Computed values

Measurements on Cu2SiS3 (Cc) find a band gap of 2.56 eV (powder).
Q: What does HSE06 give for monoclinic Cu₂SiS₃ (Cc)?
A: The computed electronic band gap is 2.5 eV.

Q: What does optB88-vdW give for Au₂ZnGa₂ (P3̄m1)?
A: The computed electronic band gap is 0.0 eV.

Task: estimate the AM05 result for Ca₃SnSe₄ (P4/mmm).
Answer: computed electronic band gap 0.3 eV

Task: estimate the HSE06 result for rhombohedral double perovskite Ba₂BiSbO₆ (+1% biaxial strain in the (0001) plane).
Answer: computed electronic band gap 2.9 eV

Task: estimate the mBEEF result for HgF (I4/mmm) (at 2 GPa).
Answer: computed electronic band gap 1.7 eV

Q: What does DD-RSH-CAM give for ordered Mg₀.₇₅Zn₀.₂₅O (P4/mmm)?
A: The computed electronic band gap is 6.4 eV.

Q: What does HSE06 give for SrNiZnGe₂ (I4mm)?
A: The computed electronic band gap is 0.0 eV.

Q: What does HSE06 give for MnFeB₂ (Amm2) (+4.5% biaxial strain in the (001) plane, other dimensions held)?
A: The computed electronic band gap is 0.0 eV.

Task: estimate the LDA+SOC result for HfWSe₂Te₂ (P3m1).
Answer: computed electronic band gap 0.0 eV

Task: estimate the PBEsol+D3(BJ) result for AuCN (P6mm) (remark: doubtful: the gap is so narrow that the bands may be crossed or inverted).
Answer: computed electronic band gap 0.1 eV

Task: estimate the HSE06 result for ordered Sr₀.₅Ca₀.₅Se₂ (C2).
Answer: computed electronic band gap 1.4 eV

Task: estimate the r²SCAN+D3(BJ)-ATM result for Ca3Ta2O8 (C2/m) (on the lattice of Ca3V2O8).
Answer: computed electronic band gap 4.9 eV

Q: What does DD-RSH-CAM give for BaTe (Pm-3m) (-1.5% biaxial strain in the (001) plane, other dimensions held)?
A: The computed electronic band gap is 1.4 eV.

Q: What does r²SCAN give for InGaAl4P2As4 (Cm) (on the lattice of InGaAl4P2Sb4)?
A: The computed electronic band gap is 1.0 eV.

In experiments on YVO4 (I41/amd), the band gap is 3.5 eV (host of activated phosphor).
Task: estimate the DD-r²SCANH result for scheelite-type YVO₄.
Answer: computed electronic band gap 5.1 eV

Task: estimate the HISS result for Co2Al2Si (P-3m1) (-2% uniaxial strain along [0001]).
Answer: computed electronic band gap 0.0 eV

Task: estimate the HSE06 result for RbAuC₂ (P4/mmm) (-4.5% uniaxial strain along [001], other dimensions held).
Answer: computed electronic band gap 2.5 eV

Measurements on unstrained CaTe (Fm-3m) find an optical gap of 4.1 eV.
Task: estimate the HSE06 result for rock-salt CaTe (Fm3̄m) (+4.5% biaxial strain in the (110) plane).
Answer: computed electronic band gap 2.2 eV

Task: estimate the HSEsol result for CuInW₂O₈ (C2/c).
Answer: computed electronic band gap 2.0 eV

Q: What does r²SCAN give for In4P3Sb (R3m) (on the lattice of In4As3Sb)?
A: The computed electronic band gap is 0.0 eV.

Task: estimate the HSE06 result for Ta₄Nb₄NiPd₃ (I4mm) (at 1.5 GPa).
Answer: computed electronic band gap 0.0 eV

Q: What does HSE06 give for PtNiCuAl3 (P3m1) (-2.4% uniaxial strain along [1-100])?
A: The computed electronic band gap is 0.0 eV.

Task: estimate the r²SCAN+D3(BJ)-ATM+SOC result for Tl₂MgSiS₄ (I4̄2m).
Answer: computed electronic band gap 0.9 eV

Q: What does B3PW91 give for Na8Se3O (Pm-3m)?
A: The computed electronic band gap is 3.0 eV.

Q: What does M06 give for Mg5CdO6 (P2/m) (on the lattice of Mg5ZnO6)?
A: The computed electronic band gap is 5.9 eV.

Q: What does SOGGA give for Hf₃Ru₂Pt (P4/mmm)?
A: The computed electronic band gap is 0.0 eV.

Q: What does HSE06 give for InNiSn (P4/nmm)?
A: The computed electronic band gap is 0.0 eV.

Q: What does HSE12s+SOC give for VW (Pm3̄m) (1 + 1 superlattice)?
A: The computed electronic band gap is 0.0 eV.

Task: estimate the r²SCANh result for CaCdZn₂S₄ (Amm2).
Answer: computed electronic band gap 2.8 eV

In the lab, unstrained NbRu3 (phase not stated) shows a band gap of 0 eV (a metal, no gap).
Q: What does HSE06 give for L12 NbRu₃ (Pm3̄m) (+2% uniaxial strain along [001], other dimensions held)?
A: The computed electronic band gap is 0.0 eV.

Task: estimate the HSEsol result for AlB₂PAs₂ (Imm2) (+1.2% uniaxial strain along [010]).
Answer: computed electronic band gap 1.3 eV

Q: What does PBEsol give for MoN₂ (P6₃/mmc) (+2.4% uniaxial strain along [11-20], other dimensions held)?
A: The computed electronic band gap is 1.0 eV.